compound; symmetry; case; method; remark; result; measured
ordered Ga₀.₅Al₀.₅P; R3m; -; SevenNet-0 (machine-learned potential); -; V/N 21.3 Å³/atom; -
2H-SiC; P63mc; -; PBEsol; -; "elastic stiffness constant C33 542.7 GPa; elastic stiffness constant C44 148.6 GPa; Hill-averaged Poisson ratio 0.178; empirically predicted hardness H_V 27.60 GPa; isotropic aggregate V_P 12.08 km/s; transverse elastic wave velocity in the polycrystal 7.561 km/s"; "SiC (alpha, P63mc): Knoop hardness = 2480 kgf/mm², or 24.32 GPa (abrasive grade, about 98% SiC); SiC (phase not stated): longitudinal speed of sound = 12200 m/s (ceramic, density 3.1 g/cm3, acoustic microscopy pulse echo), transverse speed of sound = 7.43 km/s (ultrasonic); SiC (α (mainly 6H), P63mc): Poisson's ratio = 0.16 (ceramic, pressureless sintered with B, residual graphite, density 3.163 g/cm3, ultrasonic wave speeds)"
ilmenite-type MnO₃Sn; R3̄; -; PBE; -; largest single-site spin moment (m_max) 4.435 μ_B; -
O₃Sc₂; R3̄c; -3% uniaxial strain along [1-100]; PBEsol; without LO-TO splitting; ω_max(Γ) 650 1/cm; unstrained O3Sc2 (Ia-3): highest zone-centre phonon = 669 cm⁻¹ (powder, Raman)
In₃MnPr₂Pt₄; P2₁/m; -; PBE; -; "lattice parameter a 10.20 angstrom; b 4.465 angstrom; lattice constant c 10.26 angstrom; interaxial angle β in the conventional cell 115.6 °"; -
Ba₃HfO₉Ti₂; P4mm; -; MACE-MPA-0 (machine-learned potential); -; ΔH_f -3.31 eV/atom; -
ordered Al₀.₅In₀.₅GaS₃; R3; +3% uniaxial strain along [11-20], other dimensions held; GW (G0W0 from PBEsol); -; calculated minimum direct band gap 1.849 eV; -
cubic perovskite PbSnO3; Pm-3m; -; PBEsol; -; lowest optical-branch frequency at the BZ center (negative for an imaginary mode) -114.2 1/cm; -